Calculated properties

| formula | symmetry | method | remark | result | measured |
|---|---|---|---|---|---|
| tetragonal thulium(III) phosphate | #141 | r2SCAN+D4 | 4f levels left out | theoretical least direct gap 7.05 eV | - |
| K4Si23 | Pm-3n | revTPSS | - | volume 20 Å³ per atom | volume = 20.24 Å³/atom (diffraction) |
| orthorhombic LaNi | #63 | revPBE | - | energy of formation -0.3 eV per atom | formation enthalpy = -49.6 kJ/mol (CrB type) |
| matlockite-type bismuth(III) oxybromide | - | MS2 | - | theoretical least direct gap 2.78 eV | smallest direct gap = 3.0 eV (293 K, optical absorption) |
| wurtzite-stannite copper cadmium germanium sulfide | - | r2SCAN+D3 | - | theoretical band gap 0.9 eV | band gap = 2.05 eV (orthorhombic wurtzite-like, quoted from earlier experiment) |
| hexagonal dinickel phosphide | #189 | HSE06+D3 | - | volume 10 Å³ per atom | volume = 11.17 Å³/atom (diffraction) |
| 2H-SnS2 | P-3m1 | HSE06+D3 | the highest of several in any direction | LO phonon at Γ 373 cm⁻¹ | - |
| RbInS2 | C2/c | BEEF-vdW | - | volume 32 Å³ per atom | volume = 29.33 Å³/atom (diffraction) |
| orthorhombic yttrium(III) fluoride | #62 | HSEsol | - | energy of formation -4.4 eV per atom | formation enthalpy = -1718.8 kJ/mol (298 K) |
| tetragonal Ru2Ge3 | - | rVV10 | - | energy of formation -0.2 eV per atom | - |
| xenotime-type lutetium(III) phosphate | - | vdW-DF2 | - | volume 12 Å³ per atom | volume = 11.45 Å³/atom (diffraction) |
| O'3-NaNiO2 | C2/m | r2SCAN+rVV10 | - | net moment 0.2 μB per atom | - |
| Ba3Tb2P4S16 | Pbcn | HSE06 | 4f levels left out | theoretical least direct gap 3.45 eV | - |
| monoclinic Li2WO3(TeO3) | #14 | r2SCAN+D4 | - | energy of formation -2.0 eV per atom | - |
| Rb2Cu2TiS4 | P42/mcm | r²SCAN | - | cohesive energy 4.11 eV per atom | - |
| NaCrSi2O6 | C2/c | MS2 | - | spin moment of Cr 2.37 μB | ordered moment = 2.3 μB (for Cr) |
| fluorite-type AuIn2 | - | BLYP | - | longitudinal speed of sound 2.38 km/s; transverse speed of sound 1.17 km/s; Debye temperature 129 K | Debye temperature = 187 K |
| rhodochrosite (manganous carbonate) | - | vdW-DF-cx | - | isotropic shear modulus 45.0 GPa; isotropic Young's modulus 118 GPa; isotropic Poisson's ratio 0.313; elastic constant C11 207 GPa; elastic constant C12 88.6 GPa; elastic constant C13 70.0 GPa | C11 = 224 GPa (Brillouin scattering), C12 = 93 GPa (Brillouin scattering), C13 = 76 GPa (Brillouin scattering) |
| ZnCr2O4 | Fd-3m | HSEsol | in its own antiferromagnetic order | net moment 0.0 μB per atom | - |
| monoclinic CsBa2SnS4Cl | #14 | HSE06 | - | lattice constant a 10.034 Å; lattice constant b 8.927 Å; lattice constant c 12.705 Å; cell angle β 90.99 degrees | - |
| Hf2InC MAX phase | P63/mmc | r2SCAN, corrected for spin-orbit coupling | - | energy of formation -0.8 eV per atom | - |
| chalcopyrite zinc tin diphosphide | #122 | r2SCANh | - | theoretical least direct gap 1.80 eV | band gap = 1.45 eV (298 K) |
| scheelite strontium tungsten oxide | - | r2SCANh | - | volume 15 Å³ per atom | - |
| rhombohedral praseodymium orthoaluminate | #167 | r2SCAN+D4 | - | volume 11 Å³ per atom | volume = 10.78 Å³/atom (diffraction) |